When Hf2TaSe4Te2 (C2/m) is calculated with rVV10, the enthalpy of formation is -0.88 eV/atom.
When orthorhombic intermetallic Ta$_4$Nb$_2$Mo (Cmmm) is calculated with hybrid DFT (HSE06), the density of states within about 0.4 eV of the Fermi energy is 0.668 states/eV per atom, the Hill-averaged shear modulus G$_H$ is 55.79 GPa, the E$_{VRH}$ is 153.5 GPa, the mixing enthalpy with respect to P6/mmm Ta$_4$Nb$_3$ and P6/mmm Ta$_4$Mo$_3$ is -11.36 meV/atom, the VRH Poisson's ratio is 0.375 and the aggregate compressional wave velocity V$_P$ is 4.597 km s⁻¹.
When rhombohedral ordered InP$_{0.8}$Sb$_{0.2}$ (R3m) is calculated with DFT-PBEsol, the cell volume per atom is 27.1 Å3/atom.
We ran DFT (r2SCAN) on Na3H2F (P-3m1) and found that its static relative permittivity is 6.9.
We ran DFT (r2SCAN) on chalcopyrite MgSiP$_2$ (+1% [110] uniaxial strain) and found that its a-axis lattice constant is 5.752 Å, its lattice constant c is 10.11 Å, its ρ is 2.270 g/cm³, its mean nearest-neighbour distance is 2.326 Å, its minimum first-shell distance around Mg is 2.548 Å and its maximum first-shell bond length around magnesium is 2.555 Å. In the lab, unstrained MgSiP2 (I-42d) shows a = 5.721 Å. In the lab, unstrained MgSiP2 (chalcopyrite, I-42d) shows a density of 2.3 g/cm³ (298 K, X-ray).
We ran PET-OMAD-S (machine-learned potential) on tetragonal Ga$_2$AlBAs$_4$ (P-42m) and found that its cell volume per atom is 20.2 Å3/atom.
When monoclinic cesium palladium iodide CsPdI$_3$ (C2/m) is calculated with DFT-PBEsol, the v$_t$ (polycrystal) is 0.908 km s⁻¹ and the elastic-constant Debye temperature T$_D$ is 86.68 K.
We ran vdW-DF-C09 on β-Ti$_3$Au and found that its density of states within about 0.2 eV of the Fermi energy is 0.962 states/eV per atom.
When orthorhombic magnesium zirconium nitride MgZr$_3$N (Pmmm) (-1.2% [100] uniaxial strain) is calculated with DFT-PBEsol, the density of states within about 0.2 eV of the Fermi energy is 0.621 states/eV per atom, the E$_{strained}$ − E$_{unstrained}$ is 1.739 meV/atom and the uniaxial tensile stress (negative in compression) is -2.248 GPa.
We ran HSE06+D3(BJ) on hexagonal Te$_2$Se (P6$_3$mc) (under an applied pressure of 6 GPa) (remark: doubtful: the gap is so narrow that the bands may be crossed or inverted) and found that its theoretical minimum direct band gap is 0.284 eV.
We ran DFT-PBEsol on orthorhombic GeSi$_5$ (Imm2) (+3% [001] uniaxial strain, lateral dimensions fixed) and found that its E$_{strained}$ − E$_{unstrained}$ is 8.403 meV/atom and its uniaxial tensile stress (negative in compression) is 4.369 GPa.
We ran DFT (r2SCAN) on cubic intermetallic WMnNiAl (F-43m) (shear strain of +3% between the [001] and [110] directions) and found that its mean nearest-neighbour distance is 2.491 Å, its minimum first-shell distance around Ni is 2.488 Å and its maximum first-shell bond length around nickel is 2.591 Å.